Simulation summary

According to DFT-PBEsol, tetragonal AgCeSb2 (space group P4/nmm) has an a-axis lattice constant of 4.351 Å, a lattice constant c of 10.18 Å, a ρ_calc of 8.473 g cm⁻³ and a mean nearest-neighbour distance of 2.993 Å. In the lab, it shows a = 4.364, c = 10.69 Å (polycrystal, quoted from Sologub et al.).
According to DFT-r2SCAN, tetragonal BaO6SrZr2 (space group P4/mmm) (+1% biaxial strain in the (001) plane) has an a-axis lattice constant of 4.220 Å, a lattice constant c of 8.316 Å, a ρ_calc of 5.644 g cm⁻³, a mean nearest-neighbour distance of 2.261 Å, a shortest O–X distance (X in the first shell) of 2.053 Å and a maximum distance from O to its first-shell neighbors of 2.110 Å.
At the DFT-PBE level, ScV2Ru5B2 (space group Cmmm) shows an a-axis lattice constant of 13.08 Å, a unit-cell parameter b of 13.09 Å and a lattice constant c of 2.974 Å.
At the DFT-r2SCAN level, In3Al3N5P (space group P3m1) (+0.75% biaxial strain in the (0001) plane) shows an a-axis lattice constant of 3.466 Å, a lattice constant c of 16.81 Å, a ρ_calc of 4.998 g cm⁻³, a mean nearest-neighbour distance of 2.007 Å, a shortest N–X distance (X in the first shell) of 1.859 Å and a maximum distance from N to its first-shell neighbors of 2.195 Å.
At the PBE+U level, monoclinic Cr2O10TlV2 (space group C2/m) shows an a-axis lattice constant of 11.56 Å, a unit-cell parameter b of 3.800 Å, a lattice constant c of 9.523 Å and a β angle of the conventional unit cell of 94.90 degrees.
At the DFT-PBEsol level, orthorhombic IrPtSi2 (space group Pmn21) (+2% biaxial strain in the (001) plane) shows an a-axis lattice constant of 3.614 Å, a unit-cell parameter b of 5.536 Å, a lattice constant c of 5.927 Å, a ρ_calc of 12.42 g cm⁻³, a mean nearest-neighbour distance of 2.412 Å and a shortest Pt–X distance (X in the first shell) of 2.412 Å.
At the DFT-PBEsol level, monoclinic BaK2O4Sn (space group C2/m) shows an a-axis lattice constant of 12.42 Å, a unit-cell parameter b of 3.447 Å, a lattice constant c of 6.482 Å, a ρ_calc of 4.827 g cm⁻³, a mean nearest-neighbour distance of 2.306 Å and a β angle of the conventional unit cell of 98.93 degrees.
At the DFT-r2SCAN level, trigonal HfN3Zr2 (space group P-3m1) (-1.2% uniaxial strain along [11-20]) shows an a-axis lattice constant of 3.220 Å, a lattice constant c of 15.93 Å, a ρ_calc of 9.431 g cm⁻³, a mean nearest-neighbour distance of 2.257 Å, a shortest Hf–X distance (X in the first shell) of 2.227 Å and a maximum distance from Hf to its first-shell neighbors of 2.249 Å.
According to DFT-PBEsol, orthorhombic N2TaW (space group Pmm2) (Pmm2 order with 33% unlike pairs) has an a-axis lattice constant of 2.865 Å, a unit-cell parameter b of 2.885 Å, a lattice constant c of 15.00 Å, a ρ_calc of 15.79 g cm⁻³ and a mean nearest-neighbour distance of 2.192 Å.
According to DFT-PBEsol, IrRh2Co3 (space group Cm) has an a-axis lattice constant of 9.394 Å, a unit-cell parameter b of 2.628 Å, a lattice constant c of 6.130 Å, a ρ_calc of 13.05 g cm⁻³, a mean nearest-neighbour distance of 2.524 Å and a β angle of the conventional unit cell of 104.9 degrees.
At the DFT-PBE level, cubic Al8Co7Ga8Hf6 (space group Fm-3m) shows an a-axis lattice constant of 12.00 Å.
According to DFT-PBEsol, monoclinic GeSi9 (space group Cm) (at 3 GPa) has an a-axis lattice constant of 12.68 Å, a unit-cell parameter b of 3.829 Å, a lattice constant c of 9.360 Å, a ρ_calc of 2.734 g cm⁻³, a mean nearest-neighbour distance of 2.334 Å and a shortest Si–X distance (X in the first shell) of 2.327 Å.
According to DFT-PBEsol, monoclinic Ge7Si5 (space group C2) has an a-axis lattice constant of 12.44 Å, a unit-cell parameter b of 5.561 Å, a lattice constant c of 7.866 Å, a ρ_calc of 4.174 g cm⁻³, a mean nearest-neighbour distance of 2.386 Å and a β angle of the conventional unit cell of 108.4 degrees.
At the DFT-PBEsol level, trigonal Ag2InNi (space group P3m1) (at 2 GPa) shows an a-axis lattice constant of 2.943 Å, a lattice constant c of 8.609 Å, a ρ_calc of 10.01 g cm⁻³, a mean nearest-neighbour distance of 2.663 Å, a shortest Ag–X distance (X in the first shell) of 2.628 Å and a maximum distance from Ag to its first-shell neighbors of 2.943 Å.
According to PBE+D3(BJ), HfZrSe4 (space group C2/m) (+0.5% biaxial strain in the (100) plane) has an a-axis lattice constant of 13.72 Å, a unit-cell parameter b of 3.751 Å, a lattice constant c of 6.484 Å, a ρ_calc of 6.612 g cm⁻³, a mean nearest-neighbour distance of 2.675 Å and a shortest Hf–X distance (X in the first shell) of 2.671 Å.
At the DFT-PBEsol level, trigonal BeMgO2 (space group P3m1) shows an a-axis lattice constant of 3.006 Å, a lattice constant c of 4.817 Å, a ρ_calc of 2.877 g cm⁻³, a mean nearest-neighbour distance of 1.718 Å, a shortest Be–X distance (X in the first shell) of 1.588 Å and a maximum distance from Be to its first-shell neighbors of 1.588 Å.
At the PBE+D3(BJ) level, orthorhombic BiCl2CuS (space group Cmcm) (-1% uniaxial strain along [100]) shows an a-axis lattice constant of 3.974 Å, a unit-cell parameter b of 12.62 Å, a lattice constant c of 8.472 Å, a ρ_calc of 5.869 g cm⁻³, a mean nearest-neighbour distance of 2.554 Å and a shortest Bi–X distance (X in the first shell) of 2.696 Å. In the lab, BiCl2CuS (orthorhombic Cmcm) shows a = 3.978, b = 12.763, c = 8.604 Å (precession-assisted 3D electron diffraction, on the paper's own axes).
According to DFT-PBEsol, rhombohedral Li2O3Sb2Te3 (space group R3) (-3% uniaxial strain along [0001]) has an a-axis lattice constant of 5.665 Å, a lattice constant c of 21.89 Å, a ρ_calc of 5.634 g cm⁻³, a mean nearest-neighbour distance of 2.336 Å, a shortest Te–X distance (X in the first shell) of 2.902 Å and a maximum distance from Te to its first-shell neighbors of 3.317 Å.
According to DFT-PBEsol, Co3Cu4Al5 (space group Cmm2) has an a-axis lattice constant of 4.589 Å, a unit-cell parameter b of 8.242 Å, a lattice constant c of 8.110 Å, a ρ_calc of 6.127 g cm⁻³ and a mean nearest-neighbour distance of 2.342 Å.
At the DFT-PBEsol level, tetragonal Co3Cu3Pt2 (space group P-4m2) (+0.75% uniaxial strain along [001]) shows an a-axis lattice constant of 3.631 Å, a lattice constant c of 7.327 Å, a ρ_calc of 13.02 g cm⁻³, a mean nearest-neighbour distance of 2.557 Å, a shortest Pt–X distance (X in the first shell) of 2.547 Å and a maximum distance from Pt to its first-shell neighbors of 2.612 Å.
According to PBE+D3(BJ), monoclinic MoS4Ta (space group C2/m) (-1.5% uniaxial strain along [010]) has an a-axis lattice constant of 24.52 Å, a unit-cell parameter b of 3.184 Å, a lattice constant c of 5.626 Å, a ρ_calc of 6.293 g cm⁻³, a mean nearest-neighbour distance of 2.418 Å and a shortest S–X distance (X in the first shell) of 2.408 Å.
At the DFT-r2SCAN level, cubic Cd3Y (space group Fm-3m) (at 2 GPa) shows an a-axis lattice constant of 7.064 Å, a ρ_calc of 8.031 g cm⁻³, a mean nearest-neighbour distance of 3.059 Å, a shortest Y–X distance (X in the first shell) of 3.059 Å, a maximum distance from Y to its first-shell neighbors of 3.059 Å and a relative volume change of -2.783 %. Experiment gives Cd3Y (Fm-3m) at ambient pressure a = 7.412 Å (diffraction).
At the DFT-PBE level, trigonal AlGa2Sb3 (space group P3m1) (-0.8% biaxial strain in the (0001) plane) shows an a-axis lattice constant of 4.348 Å, a lattice constant c of 21.74 Å, a ρ_calc of 4.961 g cm⁻³, a mean nearest-neighbour distance of 2.675 Å, a shortest Sb–X distance (X in the first shell) of 2.673 Å and a maximum distance from Sb to its first-shell neighbors of 2.705 Å.
According to DFT-PBEsol, cubic B6Gd (space group Pm-3m) (at 2.5 GPa) has an a-axis lattice constant of 4.070 Å, a ρ_calc of 5.471 g cm⁻³, a mean nearest-neighbour distance of 1.814 Å and an average distance from the Gd site to its 24 nearest neighbors of 2.989 Å. As measured, B6Gd (CaB6 type, Pm-3m) at ambient pressure has a = 4.106 Å. As measured, B6Gd (cubic, Pm-3m) at ambient pressure has a density of 5.31 g/cm³ (298 K).
According to DFT-r2SCAN, rhombohedral Bi2FeO6Ru (space group R3) (-1.6% uniaxial strain along [0001]) has an a-axis lattice constant of 5.647 Å, a lattice constant c of 13.50 Å, a ρ_calc of 8.967 g cm⁻³, a mean nearest-neighbour distance of 2.081 Å, a shortest Fe–X distance (X in the first shell) of 1.976 Å and a maximum distance from Fe to its first-shell neighbors of 2.111 Å.
At the DFT-PBEsol level, orthorhombic C2GeSi3 (space group Pmm2) (+0.8% biaxial strain in the (010) plane) (remark: doubtful: the k-mesh, or the interpolation on it, may be too coarse) shows an a-axis lattice constant of 3.114 Å, a unit-cell parameter b of 10.52 Å, a lattice constant c of 4.844 Å, a ρ_calc of 3.785 g cm⁻³, a mean nearest-neighbour distance of 1.989 Å and a shortest Ge–X distance (X in the first shell) of 2.316 Å.
According to rev-vdW-DF2, orthorhombic PdS2 (-0.5% biaxial strain in the (001) plane) has an a-axis lattice constant of 5.488 Å, a unit-cell parameter b of 5.563 Å, a lattice constant c of 7.452 Å, a ρ_calc of 4.979 g cm⁻³, a mean nearest-neighbour distance of 2.181 Å and a shortest S–X distance (X in the first shell) of 2.104 Å. Measurements on PdS2 (Pbca) find a = 5.46, b = 5.541, c = 7.531 Å (powder, on the paper's own axes). Measurements on unstrained PdS2 (Pbca) find a density of 4.75 g/cm³.
At the PBE+D3(BJ) level, trigonal S2Ti (space group P-3m1) (+3% biaxial strain in the (0001) plane) shows an a-axis lattice constant of 3.458 Å, a lattice constant c of 5.448 Å, a ρ_calc of 3.297 g cm⁻³, a mean nearest-neighbour distance of 2.431 Å, a shortest Ti–X distance (X in the first shell) of 2.431 Å and a maximum distance from Ti to its first-shell neighbors of 2.431 Å. In experiments on unstrained S2Ti (C6, P-3m1), a = 3.405, c = 5.691 Å and the density is 3.27 g/cm³.
According to DFT-r2SCAN, cubic Hg4Ni (space group Im-3m) (at 3 GPa) has an a-axis lattice constant of 6.018 Å, a ρ_calc of 13.12 g cm⁻³, a mean nearest-neighbour distance of 2.606 Å, a shortest Ni–X distance (X in the first shell) of 2.606 Å, a maximum distance from Ni to its first-shell neighbors of 2.606 Å and a relative volume change of -3.919 %. Experimentally, Hg4Ni (cI10, Im-3m) at ambient pressure has a = 6.01 Å.
According to DFT-PBE, MgSnN2 (space group R3m) has an a-axis lattice constant of 3.439 Å, a lattice constant c of 16.96 Å, a ρ_calc of 4.907 g cm⁻³, a mean nearest-neighbour distance of 2.065 Å, a shortest Sn–X distance (X in the first shell) of 2.010 Å and a maximum distance from Sn to its first-shell neighbors of 2.162 Å.
According to DFT-PBE, orthorhombic MoO6W (space group Pmma) (-2% biaxial strain in the (100) plane) has an a-axis lattice constant of 7.559 Å, a unit-cell parameter b of 7.388 Å, a lattice constant c of 3.986 Å, a ρ_calc of 5.607 g cm⁻³, a mean nearest-neighbour distance of 1.815 Å and a shortest O–X distance (X in the first shell) of 1.717 Å.
At the DFT-PBE level, tetragonal Ag3LiV8 (space group P4/mmm) shows an a-axis lattice constant of 3.079 Å and a lattice constant c of 19.06 Å.